When unstrained AlN (wurtzite, P63mc) is measured, the band gap is 6.2 eV (298 K).
Q: What does WC give for wurtzite AlN in P63mc (-0.8% biaxial strain in the (10-10) plane)?
A: The calculated band gap is 4.01 eV.

Q: What does WC give for ScInAlN₃ (scandium indium aluminum nitride) in P3m1?
A: The calculated band gap is 1.65 eV.

Q: What does PBEsol give for TiCa₂SiO₆ in P4/mmm (+1% uniaxial strain along [110])?
A: The calculated band gap is 1.72 eV.

Q: What does LDA give for HfSi₂GeO₈ in Cm?
A: The calculated band gap is 2.96 eV.

Q: What does GW (G0W0 from PBE) give for LiSb₂NbO₆ in P4mm?
A: The calculated band gap is 1.22 eV.

Q: What does GW (G0W0 from PBE) give for Sc₂InGaO₆ (scandium indium gallium oxide) in R3?
A: The calculated band gap is 4.83 eV.

Task: estimate the PBE0@PBE result for Lu₂GaBiO₆ (lutetium gallium bismuth oxide) in P6̄m2.
Answer: calculated band gap 2.84 eV

Task: estimate the LAK result for HfTiVN₃ (hafnium titanium vanadium nitride) in I4mm.
Answer: calculated band gap 0.00 eV

Task: estimate the AM05 result for GeSi₃C₃Sn in P3m1 (+3% biaxial strain in the (0001) plane).
Answer: calculated band gap 0.00 eV

Task: estimate the HSE06@PBE result for HfWO₅ (hafnium tungsten oxide) in Pmn2₁ (-1.5% uniaxial strain along [001]).
Answer: calculated band gap 2.50 eV

Q: What does PBE+D3(BJ) give for InB₇N₈ in Cmm2?
A: The calculated band gap is 2.39 eV.

Q: What does RPBE give for HfNbV2O8 in C2/m (+2.4% biaxial strain in the (100) plane)?
A: The calculated band gap is 0.00 eV.

In the lab, FeTaSb (F-43m) shows a band gap of 0.53 eV (room-temperature FTIR reflectance).
Task: estimate the GW (G0W0 from PBE) result for half-Heusler FeTaSb in F4̄3m.
Answer: calculated band gap 0.57 eV

Task: estimate the HSE06@PBE result for InAlO₃ (indium aluminum oxide) in I4/mcm.
Answer: calculated band gap 1.95 eV

Task: estimate the SCAN result for CaMgH₄ (calcium magnesium hydride) in P2₁/m (-1.5% biaxial strain in the (010) plane).
Answer: calculated band gap 2.71 eV

Q: What does HSE06@PBE give for HfSn₃S₈ (hafnium tin sulfide) in R3̄m?
A: The calculated band gap is 1.54 eV.